First-principles data

DFT (PBEsol) run on barium magnesium oxide (BaMgO2) (space group P4/nmm, tetragonal) (remark: without LO-TO splitting) finished: highest-frequency Γ mode without LO–TO splitting = 543 cm-1
HSE06+D3 run on hafnium sulfide (HfS3) (space group P21/m, monoclinic), +4.5% uniaxial strain along [010] (remark: without LO-TO splitting) finished: highest-frequency Γ mode without LO–TO splitting = 556 cm-1; vs measured: unstrained HfS3 (monoclinic P2_1/m, P21/m): highest zone-centre phonon = 524 cm⁻¹ (single crystal, 300 K, Raman)
DFT (PBEsol) run on scandium oxide (Sc2O3) (space group C2/m, monoclinic) (remark: without LO-TO splitting) finished: highest-frequency Γ mode without LO–TO splitting = 665 cm-1; vs measured: Sc2O3 (Ia-3): highest zone-centre phonon = 669 cm⁻¹ (powder, Raman)
r2SCAN+rVV10 run on PdSiS3 (space group C2/m, monoclinic), -0.75% uniaxial strain along [010] (remark: without LO-TO splitting) finished: highest-frequency Γ mode without LO–TO splitting = 573 cm-1
MACE-MPA-0 (machine-learned potential) run on intermetallic MgPtCuGa (space group F-43m, cubic) (remark: without LO-TO splitting) finished: highest-frequency Γ mode without LO–TO splitting = 273 cm-1
r2SCAN meta-GGA run on InGaAl4P2As4 (space group Cm, monoclinic) (remark: without LO-TO splitting) finished: highest-frequency Γ mode without LO–TO splitting = 434 cm-1
PET-OMAD-S (machine-learned potential) run on In2Ga2N3As (space group Pmm2, orthorhombic), +3.6% biaxial strain in the (010) plane (remark: without LO-TO splitting) finished: highest-frequency Γ mode without LO–TO splitting = 534 cm-1
r2SCAN meta-GGA run on intermetallic Ti3Au (space group P4/mmm, tetragonal) (remark: without LO-TO splitting) finished: highest-frequency Γ mode without LO–TO splitting = 272 cm-1
PET-OMAD-S (machine-learned potential) run on Cd4S2SeTe (space group R3m, rhombohedral) (remark: without LO-TO splitting) finished: highest-frequency Γ mode without LO–TO splitting = 287 cm-1
vdW-DF-cx run on sodium potassium selenide (NaKSe) (space group P4/nmm, tetragonal) (remark: without LO-TO splitting) finished: highest-frequency Γ mode without LO–TO splitting = 199 cm-1
r2SCAN meta-GGA run on cesium rubidium copper phosphide (Cs3RbCu2P2) (space group Pm, monoclinic), -1.2% biaxial strain in the (100) plane (remark: without LO-TO splitting) finished: highest-frequency Γ mode without LO–TO splitting = 340 cm-1
PET-MAD-S 1.6 (machine-learned potential) run on intermetallic HfZrAl4 (space group F-43m, cubic) (remark: without LO-TO splitting) finished: highest-frequency Γ mode without LO–TO splitting = 485 cm-1
r2SCAN meta-GGA run on Sn5ZnS3Se3 (space group R3, rhombohedral), on the lattice of Cd5ZnS3Se3 (remark: without LO-TO splitting) finished: highest-frequency Γ mode without LO–TO splitting = 286 cm-1
r2SCAN meta-GGA run on GaAlPSb (space group P-4m2, tetragonal), at 1.5 GPa (remark: without LO-TO splitting) finished: highest-frequency Γ mode without LO–TO splitting = 412 cm-1
r2SCAN meta-GGA run on GdOBr (space group P4/nmm) (remark: without LO-TO splitting) finished: highest-frequency Γ mode without LO–TO splitting = 624 cm-1
r2SCAN meta-GGA run on titanium nitride (Ti4N3) (space group Cmmm, orthorhombic), -1.5% uniaxial strain along [010] (remark: without LO-TO splitting) finished: highest-frequency Γ mode without LO–TO splitting = 635 cm-1
SevenNet-0 (machine-learned potential) run on lanthanum yttrium zirconium oxide (LaY2ZrO) (space group P4/mmm, tetragonal) (remark: doubtful: it relaxed to a cell whose proportions differ from the given one's by over 8%; without LO-TO splitting) finished: highest-frequency Γ mode without LO–TO splitting = 162 cm-1
PET-OMAD-S+D3(BJ) (machine-learned potential) run on Cd2MgSTe2 (space group I-4m2, tetragonal) (remark: without LO-TO splitting) finished: highest-frequency Γ mode without LO–TO splitting = 293 cm-1
SOGGA run on cadmium mercury zinc selenide (CdHgZn2Se4) (space group R3m, rhombohedral) (remark: without LO-TO splitting) finished: highest-frequency Γ mode without LO–TO splitting = 226 cm-1
EAM (force field) run on intermetallic Ta4Mo (space group R-3m, rhombohedral) (remark: without LO-TO splitting) finished: highest-frequency Γ mode without LO–TO splitting = 186 cm-1
DFT (PBEsol) run on sodium silver zinc sulfide (NaAgZnS2) (space group P3m1, trigonal) (remark: without LO-TO splitting) finished: highest-frequency Γ mode without LO–TO splitting = 260 cm-1
r2SCAN meta-GGA run on GaAl2PAs2 (space group Imm2) (remark: without LO-TO splitting) finished: highest-frequency Γ mode without LO–TO splitting = 430 cm-1
r2SCAN meta-GGA run on intermetallic CaTiPt2Al (space group I-4m2, tetragonal) (remark: without LO-TO splitting) finished: highest-frequency Γ mode without LO–TO splitting = 331 cm-1
DFT-LDA run on intermetallic TaPd2 (space group Immm, orthorhombic) (remark: without LO-TO splitting) finished: highest-frequency Γ mode without LO–TO splitting = 218 cm-1